First-principles data

Calculations on tetragonal TiCu₂Al (P4mm) with GGA-PBE yield a N(E) within ~0.2 eV of EF of 0.646 states/eV per atom, an average Fermi velocity of 3.612 10⁵ m/s, a modulus of rigidity (Hill average) of 41.28 GPa, a Young's modulus E in the Hill approximation of 111.6 GPa, a single-crystal elastic constant C11 of 151.7 GPa and a single-crystal elastic constant C12 of 109.6 GPa.

Calculations on the (100) surface of monoclinic In₂Al₂S₅O (C2) (9.1 Å film) with GGA-PBE yield an IP of 5.66 eV.

Calculations on trigonal Ge₂SbGaTe₅ (P3m1) with GGA-PBE yield a N(E) within ~0.4 eV of EF of 0.325 states/eV per atom.

With r2SCAN+rVV10, we obtain for a two-dimensional structure of monoclinic SnPtS₂Se₂ (Pm) (2 layers) (remark: doubtful) an electron affinity χ of 4.57 eV.

Calculations on the (101̄0) surface of zinc oxide (11.2 Å film) with WC yield a computed lowest direct band-gap energy E_dir of 0.861 eV. When bulk ZnO (P63mc) is measured, the band gap is 3.37 eV (powder, 10 K, photoluminescence).

Calculations on trigonal WSeTe (P3̄m1) with r2SCAN+D3(BJ) (remark: doubtful: the gap is so narrow that the bands may be inverted) yield a hole conductivity effective mass (directional harmonic mean) of 1.060 m0.

Calculations on Cu2GaBSe4 (I-4) with LDA yield a softest optical mode frequency at q = 0 (negative if unstable) of 68.90 cm⁻¹.

Calculations on a neutral Cu self-interstitial (Cuᵢ) in chalcopyrite copper gallium diselenide (32-atom cell, from the pure elements) with MACE-MPA-0 (machine-learned potential) yield a formation energy of 1.25 eV.

Calculations on the (110) surface of zinc telluride (10.9 Å film) with GGA-PBEsol yield an IP of 5.23 eV. When the (110) surface of ZnTe (F-43m) is measured, the ionisation energy is 5.76 eV ((110) face).

With GGA-PBE, we obtain for a B-on-C substitution (B_{C}) (site 1 of 2) in orthorhombic HfTa₂C₃ (Immm) (under -1.5% of biaxial strain in the (001) plane ({110} on the underlying cubic axes), 1 in 15) (remark: doubtful: it includes the strain energy of another functional's geometry) a substitution energy of 0.61 eV.

With GGA-PBE, we obtain for a N-on-O substitution (N_{O}) (4-fold site) in orthorhombic ordered Sn₀.₅Si₀.₅O₂ (Cmmm) (under +3% of biaxial strain in the (010) plane ({110} on the underlying tetragonal axes), 6.25% N) a total spin magnetic moment of the cell of 1 μB and a largest local spin magnetic moment μ_spin of 0.583 μB.

With r²SCAN, we obtain for the (110) surface of orthorhombic TiTaSi₄ (F222) (6.2 Å film) a work function of 4.22 eV.

Calculations on the (010) surface of monoclinic chromium(II) fluoride (P2₁/c) (6.9 Å film) with HSE06 yield a largest local spin magnetic moment μ_spin of 3.761 μB.

Calculations on the (010) surface of orthorhombic Ta₃CN₂ (Amm2) (13.7 Å film) with WC yield a N(E) within ~0.2 eV of EF of 0.370 states/eV per atom.

Calculations on rhombohedral InScZnO₄ (R3m) with GGA-PBE yield a CBM effective mass of 0.27 m0.

Calculations on cubic SnPb₃S₄ (Pm3̄m) with GGA-PBEsol yield a D_calc of 7.130 g/cm³, an avg. NN distance rNN of 2.935 angstrom, a lattice parameter a of 5.870 angstrom, a mean interatomic distance between lead and its 6 nearest neighbouring atoms of 2.935 angstrom and a mean interatomic distance between tin and its 6 nearest neighbouring atoms of 2.935 angstrom.